Calculated properties

3C-SiC (F-43m), +2.25% biaxial strain in the (110) plane / EDIP (force field) / V/N 10.7 Å3/atom [experimental value: unstrained SiC (F-43m): volume = 10.35 Å³/atom (diffraction)]
CuZnO$_{2}$ (P$\bar{6}$m2, No. 187) / MACE-MPA-0 (machine-learned potential) (remark: doubtful: the cell is unstable against strain in DFT) / elastic constant C$_{44}$ 51.34 GPa
Lu2FeCoC2 (Pmmm) / PET-OMat-S (machine-learned potential) / formation energy per atom -0.35 eV per atom
Ge9SnSi2 (Cm), +1.5% uniaxial strain along [010] / optB88-vdW / E$_{strain}$ 1.838 meV atom⁻¹ / stress along the uniaxial loading direction (positive for tension) 1.579 GPa